SrLuAgSSe2 in Cmcm by r2SCAN → hole mass (harmonic mean over directions) 0.446 m_e
Ni2AuSn4 in R-3m, external pressure of 4 GPa by r2SCAN → volume 19.0 Å³ per atom
Mg2GeS4 in P-3m1 by r2SCAN → bulk modulus 57 GPa
MoCu3 in Pmmn by r2SCAN → reflectance at 589 nm 57.21 %, refractive index at 589 nm 3.226, extinction coefficient at 589 nm 3.506, refractive index at 193 nm 1.408, extinction coefficient at 193 nm 1.762
C2As2F12N2Te4 in P21/c by HISS (remark: doubtful) → hole mass (harmonic mean over directions) 4.611 m_e
IrSnTe4 in P2/m by HSE06+D3(BJ) → energy of formation -0.34 eV per atom
Cu2HgSiSeTe3 in P1 by PBEsol → energy of formation -0.06 eV per atom
Ta7V in Pmmm, +0.8% biaxial strain in the (100) plane by PBEsol → volume 17.3 Å³ per atom
GeBi2Se4 in I-4m2 by LDA → volume 26.2 Å³ per atom
MgAl2S4 in R-3m by rev-vdW-DF2 (remark: doubtful) → mean electron mass 0.27 electron masses
Y3CoZn2 in P4/mmm, at 3 GPa by PBEsol → change in volume -3.658 %
CaRuO4 in I4_1/a by HSE06 (remark: not the ground state) → largest spin moment on one atom 1.152 μB
CO2 in Pa-3, at 1.5 GPa by r²SCAN+D3(BJ) → calculated smallest direct gap 7.701 eV
MgCu2I4 in I-42m by PBEsol → elastic constant C13 16.28 GPa, elastic constant C33 25.79 GPa, elastic constant C44 12.74 GPa, Poisson's ratio (Hill average) 0.298, longitudinal speed of sound in a polycrystal 2.635 km/s, transverse speed of sound in a polycrystal 1.414 km/s
Zr4GaSi in I422, at 3 GPa by r2SCAN → volume 19.4 Å³ per atom
YF3 in Pmmn by HLE17 → calculated band gap 7.79 eV
Sn4Te5S in C2/m by r2SCAN → density 6.074 g/cm³, mean distance to the nearest neighbour 2.945 Å, lattice constant a 18.20 Å, lattice constant b 4.278 Å, lattice constant c 8.382 Å, β of the conventional cell 106.4 °
Al2B5N4As3 in Imm2 by PET-OMAD-S (machine-learned potential) (remark: doubtful: it includes the strain energy of another functional's geometry) → energy of formation -0.26 eV per atom
beta-ZrSi in Cmcm by HISS → calculated band gap 0.00 eV [experiment: ZrSi (B27, Pnma): band gap 0 eV (metallic, no gap)]
Pd2BiTe in P-6m2 by r2SCAN → lattice constant a 4.247 Å, lattice constant c 5.687 Å, density 10.27 g/cm³, mean distance to the nearest neighbour 2.833 Å, shortest distance from Te to its first shell of neighbours 2.831 Å, longest distance from Te to its first shell of neighbours 2.831 Å
K5AgO2Se in P4/mmm by PBEsol → mean electron mass 0.54 electron masses
AgI4 in C2/m by rev-vdW-DF2 → volume 40.4 Å³ per atom
Pt5Ag in P4/mmm, +1.6% isotropic strain within the (100) plane by MACE-MPA-0 (machine-learned potential) → energy relative to the unstrained cell 7.892 meV/atom, mean in-plane stress, positive in tension 4.897 GPa
Ta2Co in I4/mcm, +2% isotropic strain within the (110) plane by r2SCAN → volume 15.6 Å³ per atom [experiment: unstrained Ta2Co (I4/mcm): volume 15.49 Å³/atom (diffraction)]